We ran HSE06 on FrLiMgSe2 [I-4m2] and found that its calculated minimum direct energy gap is 3.54 eV, its calculated SOC-corrected band gap is 3.36 eV and its calculated SOC-corrected minimum direct gap is 3.36 eV.
When Sr₂CuTaO₆ [Fm3̄m, cubic] is calculated with HSE06, the calculated minimum direct energy gap is 2.54 eV and the calculated SOC-corrected band gap is 2.43 eV.
Experiment gives CsSc(SeO3)2 (Pnma) an optical gap of 5.2 eV (298 K, UV-vis diffuse reflectance). We ran HSE06 on CsSc(SeO3)2 [Pnma] and found that its calculated minimum direct energy gap is 5.89 eV and its calculated SOC-corrected band gap is 5.86 eV.
When C₆N₄S₂Cl₂ [P2₁/c, monoclinic] is calculated with HSE06, the calculated minimum direct energy gap is 1.79 eV and the calculated SOC-corrected band gap is 1.66 eV.
We ran HSE06 on Ag₅AsSe₄Cl₂ [Amm2, orthorhombic] and found that its calculated minimum direct energy gap is 1.47 eV and its calculated SOC-corrected band gap is 1.41 eV.
When T′-Nd₂CuO₄ [I4/mmm, tetragonal] is calculated with HSE06 (remark: 4f levels left out), the calculated minimum direct energy gap is 2.79 eV.
We ran HSE06 on Ac₅Pd₂O₁₂ [C2/m, monoclinic] and found that its calculated minimum direct energy gap is 0.25 eV.
We ran HSE06 on C₁₆H₂₀S₂ [C222₁, orthorhombic] and found that its calculated minimum direct energy gap is 2.76 eV and its calculated SOC-corrected band gap is 2.76 eV.
We ran r²SCAN+rVV10 on CsRbKH₃ [P2₁/m, monoclinic] and found that its calculated minimum direct energy gap is 3.14 eV.
When C6H6N2O4 [Pc] is calculated with HSE06, the calculated minimum direct energy gap is 4.82 eV and the calculated SOC-corrected band gap is 4.74 eV.
We ran HSE06 on PdSnF₆ [P3̄1c, trigonal] and found that its calculated minimum direct energy gap is 4.21 eV.
We ran HSE06 on K2TaF7 [Pnma] and found that its calculated minimum direct energy gap is 7.90 eV, its calculated SOC-corrected band gap is 7.86 eV and its calculated SOC-corrected minimum direct gap is 7.86 eV.
Measurements on SnSe (Pnma) find a band gap of 0.9 eV (approximate). Measurements on SnSe (orthorhombic (GeS-type, Pnma)) find a smallest direct gap of 1.07 eV (single crystal, 20 K, photoreflectance). When beta-SnSe is calculated with HSE06, the calculated minimum direct energy gap is 0.72 eV, the calculated SOC-corrected band gap is 0.45 eV and the calculated SOC-corrected minimum direct gap is 0.67 eV.
When CoTaS₄ [Pmn2₁, orthorhombic] is calculated with HSE06, the calculated minimum direct energy gap is 0.46 eV, the calculated SOC-corrected band gap is 0.41 eV and the calculated SOC-corrected minimum direct gap is 0.46 eV.
When CsS₂AtO₈ [C2/m, monoclinic] is calculated with HSE06, the calculated minimum direct energy gap is 4.13 eV, the calculated SOC-corrected band gap is 4.04 eV and the calculated SOC-corrected minimum direct gap is 4.24 eV.
We ran HSE06 on Y₂NBrCl₂ [C2/m, monoclinic] and found that its calculated minimum direct energy gap is 3.42 eV and its calculated SOC-corrected band gap is 2.99 eV.
When C₁₂H₁₂F₄I₂N₂ [P1̄, triclinic] is calculated with r²SCAN+rVV10, the calculated minimum direct energy gap is 3.14 eV and the calculated SOC-corrected band gap is 3.04 eV.
We ran HSE06 on MgCdSe₂ [Pc, monoclinic] and found that its calculated minimum direct energy gap is 2.21 eV and its calculated SOC-corrected band gap is 2.12 eV.
We ran HSE06 on Ba3CuRu2O9 [P21/m] and found that its calculated minimum direct energy gap is 2.68 eV.
When NaLi₃MnH₆ [R3̄m, rhombohedral] is calculated with HSE06, the calculated minimum direct energy gap is 2.61 eV.
We ran HSE06 on Y2HfSe5 [Pnma] and found that its calculated minimum direct energy gap is 1.63 eV, its calculated SOC-corrected band gap is 1.51 eV and its calculated SOC-corrected minimum direct gap is 1.51 eV.
We ran HSE06 on C6H8ClNO2 [P-1] and found that its calculated minimum direct energy gap is 4.11 eV and its calculated SOC-corrected band gap is 3.96 eV.
When TlGaO2 [Ima2] is calculated with HSE06, the calculated minimum direct energy gap is 3.39 eV, the calculated SOC-corrected band gap is 3.06 eV and the calculated SOC-corrected minimum direct gap is 3.19 eV.
We ran HSE06 on LiEuTbS₃ [C2/m, monoclinic] (remark: 4f levels left out) and found that its calculated minimum direct energy gap is 0.85 eV.
When C₄H₁₄Cl₂N₂OV [C2/c, monoclinic] is calculated with HSE06, the calculated minimum direct energy gap is 4.36 eV.
We ran HSE06 on CaHfF₆ [Cmme, orthorhombic] and found that its calculated minimum direct energy gap is 9.53 eV, its calculated SOC-corrected band gap is 9.51 eV and its calculated SOC-corrected minimum direct gap is 9.51 eV.
We ran HSE06 on Na2PuF8 [I4/mmm] and found that its calculated minimum direct energy gap is 2.71 eV.
When PtSnF6 [C2/m] is calculated with HSE06, the calculated minimum direct energy gap is 3.50 eV, the calculated SOC-corrected band gap is 3.30 eV and the calculated SOC-corrected minimum direct gap is 3.32 eV.
We ran r²SCAN+rVV10 on KBaAuS₂ [P2/c, monoclinic] and found that its calculated minimum direct energy gap is 2.68 eV and its calculated SOC-corrected band gap is 2.38 eV.
Experiment gives AgAsS2 (phase not stated) a smallest direct gap of 2.14 eV (293 K, photoconductivity spectral maximum) and a band gap of 2.08 eV (295 K, indirect, polarization perpendicular to crystal axis, indirect absorption edge). We ran HSE06 on AgAsS2 [Cc] and found that its calculated minimum direct energy gap is 2.12 eV and its calculated SOC-corrected band gap is 2.00 eV.
We ran r²SCAN+rVV10 on Cd3In2Br8 [C2/m] and found that its calculated minimum direct energy gap is 2.66 eV.
We ran r²SCAN+rVV10 on Cs₂CaSn₂S₄ [C2/m, monoclinic] and found that its calculated minimum direct energy gap is 1.37 eV and its calculated SOC-corrected band gap is 1.23 eV.